Simulation summary

* SnRbCsI₆ (F4̄3m, #216): PBEsol cell volume per atom 42.4 A^3/atom
* rock-salt indium(III) arsenide, biaxially strained by +0.8% in the (111) plane: r²SCAN cell volume per atom 23.2 A^3/atom [experiment: unstrained InAs (F-43m): volume 27.79 Å³/atom (diffraction)]
* MoW₃S₂Se₆ (P3m1, #156), ε_[11̄00] = -3%, uniaxial: PET-OMAD-S+D3(BJ) (machine-learned potential) cell volume per atom 17.9 A^3/atom
* copper scandium oxide (P4/mmm, #123), 12 GPa: PBE DOS within ~0.2 eV of EF 0.291 states/eV per atom, average Fermi velocity 5.411 10⁵ m/s
* 3C-SiC (F-43m), +1% biaxial strain in the (001) plane: PET-MAD-S 1.6 (machine-learned potential) cell volume per atom 10.5 A^3/atom [experiment: unstrained SiC (F-43m): volume 10.35 Å³/atom (diffraction)]
* Ga₃PSb₂ (Imm2, #44): PBE0 theoretical band-gap energy 1.67 eV
* NbV₂TiO₈ (Cmm2, #35), +4.5% shear, axes [001] and [100]: r²SCAN+rVV10 (remark: doubtful: so small a gap may close between the k-points) theoretical band-gap energy 0.02 eV
* SnSe, sheet, -2% biaxial strain in its plane: PBE mean nearest-neighbour distance 2.731 Å, distance between the outermost atomic planes 2.788 Å, minimum distance from Se to its nearest neighbors 2.731 Å
* Be2Cd2SeTe3 (C2): PBEsol (remark: without LO-TO splitting) highest phonon wavenumber at q = 0 (without LO–TO splitting) 478 cm-1
* MnFePtNi (Pmm2): r²SCAN cell volume per atom 13.2 A^3/atom
* Si₂GeO₆ (C222, #21), 5 GPa: LDA theoretical Eg^dir 4.929 eV
* Ge₂In₂O₅ (P3̄m1, #164): r²SCAN+rVV10 cell volume per atom 13.3 A^3/atom
* Al₅CuPt₂ (Pm, #6), biaxially strained by -1.5% in the (010) plane: PBEsol DOS within ~0.2 eV of EF 0.271 states/eV per atom, energy relative to the unstrained structure 2.725 meV/atom, average of the two in-plane principal stresses (tension taken as positive) -2.007 GPa
* K3TaO8 (I-42m), +1.5% biaxial strain in the (001) plane: PET-OMAD-S (machine-learned potential) cell volume per atom 15.3 A^3/atom
* RhCo (P3m1), +2.4% biaxial strain in the (0001) plane: PBEsol DOS within ~0.2 eV of EF 1.354 states/eV per atom, average Fermi velocity 2.835 10⁵ m/s, spin polarization near the Fermi level -12.36 %, maximum atom-resolved spin moment 1.666 μ_B, energy relative to the unstrained structure 21.50 meV/atom, average of the two in-plane principal stresses (tension taken as positive) 11.27 GPa
* SrPt2As2 (P4/nmm): WC DOS within ~0.2 eV of EF 0.630 states/eV per atom
* TaTi (Cmmm, #65), +1% (010) biaxial strain, out-of-plane dimension fixed: PBE density of states at the Fermi energy 1.896 states/eV per atom, average Fermi velocity 3.350 10⁵ m/s, energy relative to the unstrained structure 3.157 meV/atom, average of the two in-plane principal stresses (tension taken as positive) 3.104 GPa
* wurtzite indium(III) phosphide, ε_[0001] = +4.5%, uniaxial: PBE mean lateral strain ε_lat -0.826 %
* titanium mononitride (P6₃/mmc, #194): MACE-MPA-0 (machine-learned potential) cell volume per atom 9.4 A^3/atom [experiment: TiN (Fm-3m): volume 9.51 Å³/atom (diffraction)]
* VHfN₂ (P6̄m2, #187): PBEsol frequency of the lowest Γ-point optical mode (negative values denote imaginary frequencies) 190.7 cm-1
* Ti₂SrCaO₆ (Pmm2, #25), -1.5% (001) biaxial strain, out-of-plane dimension fixed: PET-OMat-S (machine-learned potential) energy relative to the unstrained structure 6.617 meV/atom, average of the two in-plane principal stresses (tension taken as positive) -5.966 GPa
* HfAl₂PbO₆ (Imm2, #44): SevenNet-l3i5 (machine-learned potential) cell volume per atom 10.8 A^3/atom
* NiZnRb₂Cl₆ (P3̄m1, #164): HSE06 maximum atom-resolved spin moment 1.648 μ_B
* WSTe (P3̄m1, #164): vdW-DF theoretical band-gap energy 0.44 eV
* Ni₂HfSrSb₂ (R3m, #160), ε_[11̄00] = -1%, uniaxial: PBEsol DOS within ~0.2 eV of EF 0.242 states/eV per atom, energy relative to the unstrained structure 0.936 meV/atom, uniaxial tensile stress (negative in compression) -1.195 GPa
* PZT 50/50 (Pmm2, #25): MACE-MPA-0 (machine-learned potential) (remark: doubtful: it relaxed to a cell whose proportions differ from the given one's by over 8%; without LO-TO splitting) highest phonon wavenumber at q = 0 (without LO–TO splitting) 739 cm-1
* AlGaAsP (Cm, #8), ε_[100] = +1.5%, uniaxial: HSE06@PBE theoretical band-gap energy 2.10 eV
* In₃CuAu₂ (P3̄m1, #164): SevenNet-l3i5 (machine-learned potential) bulk modulus B 67 GPa
* K4Bi3 (Cmcm): PET-OMat-S (machine-learned potential) cell volume per atom 44.2 A^3/atom
* zinc telluride (F4̄3m, #216): LDA cell volume per atom 27.0 A^3/atom [experiment: volume 28.22 Å³/atom (diffraction)]
* NiCo₂Fe (P4/mmm, #123), keeping the FePt₂Ni lattice: r²SCAN net magnetization 1.93 μ_B/atom
* Pb₂Co₃ (R3̄m, #166): LDA (VWN) DOS within ~0.2 eV of EF 1.468 states/eV per atom, spin polarization near the Fermi level -56.93 %, maximum atom-resolved spin moment 1.177 μ_B